First-principles data

* rhombohedral GdKTe2 in R-3m: hybrid DFT (HSE06) net magnetic moment 1.75 μB/atom
* hexagonal Bi2CN2O2 in P63/mmc: DFT (r2SCAN) hole mass (harmonic mean over directions) 1.657 m_e, shear modulus (Hill average) 23.79 GPa, Young's modulus (Hill average) 66.43 GPa, elastic constant C11 142.8 GPa, elastic constant C12 76.02 GPa
* trigonal AcLi2NaP2 in P-3m1, -0.8% [0001] uniaxial strain: DFT (PBEsol) volume 19.7 Å³/atom
* Rb2MgH4 in I4/mmm: SevenNet-0 (machine-learned potential) volume 18.1 Å³/atom
* trigonal PtSe2Te2Zr in P-3m1: r²SCAN+rVV10 volume 25.4 Å³/atom
* CoNi3GeSi3 in R3: hybrid DFT (HSE06) theoretical band gap 0.00 eV
* monoclinic C3H9ClSi in P21/m, external pressure of 0.5 GPa: BLYP+D3 mean electron effective mass 0.56 m_e
* hexagonal ordered Cs2.5K0.5Sb in P-6m2, cell parameters taken from Cs5KBi2: hybrid DFT (HSE06) theoretical smallest direct gap 0.750 eV
* MoPt3Cu2 in P4/mmm, +1% biaxial strain in the (001) plane, other dimensions held: PBEsol+SOC density of states within about 0.2 eV of the Fermi level 0.685 states/eV per atom
* tetragonal O10Sr4Ti3 in I4/mmm, external pressure of 9 GPa: rigid-ion Morse (force field) volume 12.1 Å³/atom
* Hf2VNiSi4 in Pmm2: DFT (r2SCAN) density of states within about 0.2 eV of the Fermi level 0.469 states/eV per atom
* tetragonal Al2O6Sr3 in I4/mmm, -2.4% (100) biaxial strain: MS0 mean electron effective mass 0.63 m_e
* orthorhombic HfPb2S4 in Pbam: DD-RSH-CAM theoretical smallest direct gap 2.058 eV
* rhombohedral BiCrTe2 in R-3m: DFT (r2SCAN) density of states within about 0.4 eV of the Fermi level 0.300 states/eV per atom, largest spin moment on one atom 3.182 μB
* triclinic C8H9N3O2Se2 in P-1: r²SCAN+D3(BJ) shear modulus (Hill average) 6.46 GPa, Young's modulus (Hill average) 16.79 GPa, Poisson's ratio (Hill average) 0.300
* monoclinic C6H4BrNO3 in P21/c: r²SCAN+D3(BJ) hole mass (harmonic mean over directions) 1.419 m_e
* monoclinic F4HNa5 in C2/m: DFT (r2SCAN) theoretical smallest direct gap 6.094 eV
* tetragonal GdMoO4 in I41/amd: DFT (PBEsol) volume 14.6 Å³/atom
* rhombohedral CrNa2O4 in R-3, +1% (0001) biaxial strain: MS2 theoretical smallest direct gap 3.174 eV
* orthorhombic O4TiV in Pmc21, -0.75% (001) biaxial strain: MS2 largest spin moment on one atom 1.017 μB
* chalcopyrite AgAlSe2: DFT-LDA theoretical smallest direct gap 1.039 eV; vs lab value: band gap 2.55 eV (chalcopyrite)
* orthorhombic ordered LiGa1.5Al0.5In in Immm, cell parameters taken from Zn2Ga3AlIn2: DFT (r2SCAN) density of states within about 0.2 eV of the Fermi level 0.337 states/eV per atom
* tetragonal CoPdTi6 in I4/mmm: hybrid DFT (HSE06) density of states within about 0.2 eV of the Fermi level 0.834 states/eV per atom, shear modulus (Hill average) 62.93 GPa, Young's modulus (Hill average) 164.7 GPa, elastic constant C11 234.2 GPa, elastic constant C12 99.81 GPa, elastic constant C13 119.4 GPa
* tetragonal Al16Rh7V6 in I4/mmm: DFT (PBE) largest spin moment on one atom 1.830 μB
* tetragonal ordered GaAs0.4Sb0.6 in I-4m2, +2.4% [110] uniaxial strain: MACE-MPA-0+D3(BJ) (machine-learned potential) volume 26.4 Å³/atom
* hexagonal Co3Ge2SiTi3 in P-62m, -3% [11-20] uniaxial strain: SCAN density of states within about 0.2 eV of the Fermi level 0.609 states/eV per atom, spin polarisation near the Fermi level 10.14 %, largest spin moment on one atom 0.432 μB
* cinnabar (HgS): PBE0@PBE theoretical band gap 2.84 eV; vs lab value: band gap 2.0 eV
* tetragonal As2Ba3OZn in P4/mmm: mTASK mean electron effective mass 0.64 m_e
* orthorhombic Cl2F2Ru in Cmmm: r²SCAN+rVV10 (remark: not the ground state) bulk modulus 27 GPa
* tetragonal AlHf2NbO8 in I-4m2: SevenNet-l3i5 (machine-learned potential) elastic constant C11 300.0 GPa, elastic constant C12 128.4 GPa, elastic constant C13 122.4 GPa, elastic constant C33 349.2 GPa, elastic constant C44 -32.61 GPa
* triclinic Cr2N5Nb2V in P1, P1-ordered: DFT (r2SCAN) (remark: doubtful) largest spin moment on one atom 2.476 μB
* triclinic CP2Si in P1: PET-OMat-S (machine-learned potential) formation energy 0.22 eV/atom